DFT results

| formula | symmetry | case | measured | functional | remark | result |
|---|---|---|---|---|---|---|
| hexagonal WO3 | P6/mmm | -1% biaxial strain in the (11-20) plane | unstrained WO3 (P21/c): electron mass 0.9 m_e (298 K, approximate value) | GGA-PBEsol | - | CBM effective mass 0.24 m0 |
| HfTiO₄ | Pmmn | - | - | GGA-PBEsol | - | CBM effective mass 0.91 m0 |
| Y2TeS | R3m | - | - | GGA-PBEsol | - | longitudinal sound velocity v_l (polycrystalline) 5.069 km/s; v_t (polycrystal) 2.927 km/s; Debye temperature from elastic wave velocities 335.6 K |
| CdPb₅O₆ | - | nanosheet | - | r²SCAN | doubtful | E_vac − E_VBM 4.7 eV |
| Pb₆CdSnSe₈ | P2/m | - | - | SevenNet-0 (machine-learned potential) | - | Voigt–Reuss–Hill shear modulus 18.43 GPa; modulus of elasticity (Hill average) 48.34 GPa; Poisson's ratio ν_H in the Hill approximation 0.311; longitudinal sound velocity v_l (polycrystalline) 2.983 km/s; v_t (polycrystal) 1.561 km/s; Debye temperature from elastic wave velocities 169.4 K |
| PbHfSiO₅ | C2/c | ε_biax = +0.75% in the (100) plane | - | SCAN+rVV10 | - | computed smallest direct gap 3.913 eV |
| SiS | Cmc2₁ | +2.25% axial strain in the [100] direction | - | HSE06+D3(BJ) | - | strain energy E_s 5.810 meV/atom; uniaxial stress σ (positive in tension) 3.803 GPa |
| La₂Ni₄CoSi₃ | P4̄m2 | +5.4% [100]/[001] shear strain | - | r²SCAN | - | density of states within about 0.2 eV of the Fermi energy 0.724 states/eV per atom; spin polarization near E_F -16.48 %; largest atomic spin magnetic moment 1.941 μB; strain energy E_s 10.48 meV/atom; stress in shear 3.843 GPa |
| La₃CuN₃ | P4/mmm | - | - | HSE | - | computed E_gap 0.0 eV |
| Cr₂Hf₂C₃ | R3m | ε_biax = +1% in the (101̄0) plane | - | GGA-PBEsol | - | strain energy E_s 2.631 meV/atom; ⟨σ_∥⟩ (tension positive) 3.825 GPa |
| Co₆CuAu | P2/m | - | - | N12 | - | magnetic moment per atom 1.2 Bohr magnetons per atom |
| C₁₄H₂₀CuF₁₂N₂O₂ | P2/c | under 1.5 GPa | - | rVV10 | - | magnetic moment per atom 0.0 Bohr magnetons per atom |
| C₂H₈Cl₂N₄Te₂Zn | P1̄ | - | - | rVV10 | - | lowest q = 0 optical phonon frequency ν_opt (minus sign if imaginary) 30.60 cm⁻¹ |
| Pb₂Si₂CGe₃ | Cmm2 | constrained to the Sn₂Si₂CGe₃ lattice | - | DFT-LDA | - | density of states within about 0.2 eV of the Fermi energy 0.252 states/eV per atom |
| Ga2SeS | Cm | -1% uniaxial strain along [100] | - | rev-vdW-DF2 | doubtful: it relaxed to a cell whose proportions differ from the given one's by over 8% | strain energy E_s 0.379 meV/atom; uniaxial stress σ (positive in tension) -0.637 GPa |
| KTaI6 | C2/m | - | - | r2SCAN+D3(BJ) | - | formation energy -1.1 eV atom⁻¹ |
| NbCo4Ti5 | P4/mmm | - | - | GGA-PBEsol | - | formation energy -0.3 eV atom⁻¹ |
| Cd₅SSeTe₃ | R3m | - | - | r²SCAN | - | volume per atom 32 Å3/atom |
| Mn₅Os | Amm2 | - | - | r²SCAN | doubtful: a missing or small moment may come from starting with too little spin, or none | formation energy 0.4 eV atom⁻¹ |
| Co3Sn2S2 | R-3m | -1.5% biaxial strain in the (10-10) plane | unstrained Co3Sn2S2 (rhombohedral shandite, R-3m): ordered moment 0.33 μB (single crystal, for Co, 10 K, SQUID hysteresis loop) | vdW-DF2 | - | density of states within about 0.2 eV of the Fermi energy 0.443 states/eV per atom; spin polarization near E_F 48.03 %; largest atomic spin magnetic moment 0.363 μB |
| RhCo6Pt | P-6m2 | - | - | HSE | - | volume per atom 13 Å3/atom |
| Ca₃Hg₂As₄ | C2/m | - | - | DFT-LDA | - | volume per atom 22 Å3/atom |
| BaPtGe | P213 | -1% biaxial strain in the (001) plane | - | GGA-PBEsol | - | density of states within about 0.4 eV of the Fermi energy 0.290 states/eV per atom; strain energy E_s 1.440 meV/atom; ⟨σ_∥⟩ (tension positive) -0.844 GPa |
| HgGaBr4 | P-1 | - | - | PET-OMAD-S+D3(BJ) (machine-learned potential) | - | lowest q = 0 optical phonon frequency ν_opt (minus sign if imaginary) 21.83 cm⁻¹ |
| Hf₃Pt₂NiSi₃ | Imm2 | - | - | r²SCAN | - | density 11.16 g/cm³; mean nearest-neighbour distance 2.533 Å; lattice parameter a 4.211 Å; unit-cell edge length b 12.63 Å; c-axis length 5.978 Å; ⟨d_NN⟩ (Hf site, 10-fold coordination) 2.822 Å |
| Ne | P63/mmc | at 1.5 GPa | - | r2SCAN+D3(BJ) | - | Voigt–Reuss–Hill shear modulus 5.72 GPa; modulus of elasticity (Hill average) 15.03 GPa; C11 21.75 GPa; C12 10.96 GPa; C13 7.81 GPa |
| HfTi₂Cr₂N₅ | R3m | - | - | GGA-PBEsol | - | density of states within about 0.2 eV of the Fermi energy 0.437 states/eV per atom; spin polarization near E_F 12.41 %; largest atomic spin magnetic moment 2.165 μB |
| Au3Sb | Pm-3m | - | - | revTPSS | - | volume per atom 19 Å3/atom |
| ZrNbPd12Sb2 | I4/mmm | - | - | r²SCAN | - | density of states within about 0.4 eV of the Fermi energy 0.462 states/eV per atom |
| Li₃Hg₂In₃Se₈ | P4̄ | - | - | r²SCAN | - | volume per atom 27 Å3/atom |
| Au₃Ga | Immm | - | - | PET-OMat-S (machine-learned potential) | - | volume per atom 18 Å3/atom |
| La₄In₅S₁₃ | Pbam | - | - | HSE | - | density of states within about 0.4 eV of the Fermi energy 0.115 states/eV per atom |